At the PET-OMAD-S (machine-learned potential) level, zincblende boron nitride shows a cell volume per atom of 6 A^3/atom. Experimentally, BN (F-43m) has a volume of 5.91 Å³/atom (diffraction).